Simulation summary

rhombohedral WMoS2Se2 (R3m, rhombohedral) (at 1 GPa) was studied in PBE+D3(BJ) (remark: without LO-TO splitting), where its highest Γ-point phonon frequency equals 443 cm-1.
orthorhombic TaW (Cmmm, orthorhombic) was studied in PET-OMAD-S (machine-learned potential) (remark: without LO-TO splitting), where its highest Γ-point phonon frequency equals 193 cm-1.
tetragonal MnCoPd3Ni3 (P-4m2, tetragonal) was studied in SevenNet-l3i5 (machine-learned potential) (remark: without LO-TO splitting), where its highest Γ-point phonon frequency equals 262 cm-1.
Within SevenNet-l3i5 (machine-learned potential), rhombohedral Bi2PbSnO6 (R-3, rhombohedral) (remark: without LO-TO splitting) is found to have a highest Γ-point phonon frequency of 542 cm-1.
tetragonal Sr2ZrSnO6 (I4/m, tetragonal) was studied in MACE-MPA-0 (machine-learned potential) (remark: without LO-TO splitting), where its highest Γ-point phonon frequency equals 728 cm-1.
Within MACE-MPA-0 (machine-learned potential), Na5CoSO2 (P4/mmm) (-0.5% biaxial strain in the (001) plane) (remark: without LO-TO splitting) is found to have a highest Γ-point phonon frequency of 654 cm-1.
Within RPBE, cubic MgCu2 (Fd-3m, cubic) (remark: without LO-TO splitting) is found to have a highest Γ-point phonon frequency of 289 cm-1.
Within PBEsol, rock-salt scandium nitride (Fm-3m, cubic) (-2.4% uniaxial strain along [110]) (remark: without LO-TO splitting) is found to have a highest Γ-point phonon frequency of 343 cm-1. Experimentally, ScN (Fm-3m) has a highest zone-centre phonon of 340.7 cm⁻¹ (film, spectroscopic ellipsometry).
tetragonal HfZr4O10 (I4/mmm, tetragonal) was studied in PBEsol (remark: without LO-TO splitting), where its highest Γ-point phonon frequency equals 684 cm-1.
β-sodium disulfide (-0.5% uniaxial strain along [0001]) was studied in PBE (remark: without LO-TO splitting), where its highest Γ-point phonon frequency equals 434 cm-1. Experimentally, unstrained NaS (P63/mmc) has a highest zone-centre phonon of 450 cm⁻¹ (powder, Raman).
Within PBEsol, trigonal AuCuSn2 (P-3m1, trigonal) (remark: without LO-TO splitting) is found to have a highest Γ-point phonon frequency of 210 cm-1.
Within Stillinger-Weber (force field), trigonal Hg2Zn2S3Se (P3m1, trigonal) (remark: without LO-TO splitting) is found to have a highest Γ-point phonon frequency of 447 cm-1.
tetragonal zirconium silicon telluride (P4/nmm, tetragonal) (-2% uniaxial strain along [110]) was studied in r2SCAN+rVV10 (remark: doubtful: it relaxed to a cell whose proportions differ from the given one's by over 8%; without LO-TO splitting), where its highest Γ-point phonon frequency equals 341 cm-1.
cubic LiNiAl2 (Fm-3m, cubic) (at 8 GPa) was studied in LDA (remark: without LO-TO splitting), where its highest Γ-point phonon frequency equals 532 cm-1.
tetragonal Sr2HfPbO6 (I4/m, tetragonal) was studied in MACE-MPA-0 (machine-learned potential) (remark: without LO-TO splitting), where its highest Γ-point phonon frequency equals 724 cm-1.
CdZnO2 (P3m1) (at 10 GPa) was studied in PBEsol (remark: without LO-TO splitting), where its highest Γ-point phonon frequency equals 604 cm-1.